DFT (PBE) gives a two-dimensional (2D) nanosheet of YSbTe2Se (remark: doubtful) an ionization energy of 6.0 eV.
DFT (PBEsol) gives wurtzite InN (+2% (0001) biaxial strain) a lattice constant a of 3.602 Å, a lattice constant c of 5.613 Å, a density of 6.782 g/cm³, a mean distance to the nearest neighbour of 2.171 Å, a shortest distance from In to its first shell of neighbours of 2.171 Å and a longest distance from In to its first shell of neighbours of 2.175 Å. Measurements on unstrained InN (P63mc) find a = 3.54, c = 5.7 Å. Measurements on unstrained InN (wurtzite, P63mc) find a density of 6.88 g/cm³ (300 K).
DFT (PBE) gives trigonal ScAl3O6 (space group P-3m1) (at 8 GPa) a static dielectric constant of 14.
hybrid DFT (HSE06) predicts that Ba2ZrTiO6 (space group Amm2) (+1.5% biaxial strain in the (001) plane) has a theoretical band gap of 4.3 eV. In the lab, unstrained Ba2ZrTiO6 (alloy, Pm-3m) shows a band gap of 3.3 eV (diffuse reflectance).